Formula	Space group	System	Functional	Volume [Å³/atom]	observed
rhombohedral FeBiO3	R3c	-	hybrid DFT (HSE06)	12.6	volume 12.46 Å³/atom (298 K, diffraction)
AlCd4	Immm	-	DFT (r2SCAN)	20.9	-
NiCuIn4	P4/mmm	-	DFT (LDA)	19.2	-
CuAg3S2	R-3m	-	DFT (PBEsol)	23.4	CuAg3S2 (I41/amd): volume 18.41 Å³/atom (diffraction)
VSrF6	R-3m	-	AM05	12.9	-
K4NiSb2S8	P-1	-	r2SCAN+rVV10	27.4	-
1T-HfSe2	-	under 1 GPa	rVV10	25.1	-
Cu2LaSrP2	P-3m1	-	rSCAN	20.4	-
CsKSbH	P3m1	-	hybrid DFT (HSE06)	39.6	-
Pt3Zn2Al	Cmmm	-	vdW-DF-C09	14.2	-
GaIn3As3Sb	Pm	+1.5% [001] uniaxial strain	DFT (r2SCAN)	28.9	-
ordered HgS0.5Se0.5	P3m1	-	DFT (r2SCAN)	27.8	-
ordered Sc0.5Al0.5N	P-4m2	+1% (001) biaxial strain	SCAN	12.4	-
NbTaCa4N6	C2	-	hybrid DFT (HSE06)	15.3	-
MgLiN	P42/mmc	-	AM05	11.6	-
SnRbSb	R3m	-	DFT (PBEsol)	38.0	-
BiAuCa2	Immm	-	PET-OMat-S (machine-learned potential)	27.8	-
zinc-blende ZnS	-	-3% [001] uniaxial strain	SCAN+rVV10	19.1	unstrained ZnS (F-43m): volume 19.09 Å³/atom (diffraction)
Pt3RhCu2Al6	I4mm	-	optB88-vdW	14.2	-
Hf2Pt2AlSb	I-42d	-	r2SCAN+D3(BJ)	20.2	-
PdTiGe	P-62m	-	HSEsol	15.0	volume 15.52 Å³/atom (293 K, diffraction)
Ga2Al2N3As	Pm	-	DFT (LDA)	13.0	-
SnAu3CuSc	R3m	-	DFT (PBEsol)	18.1	-
Pd3Ir2	C2/m	-	DFT (LDA)	14.0	-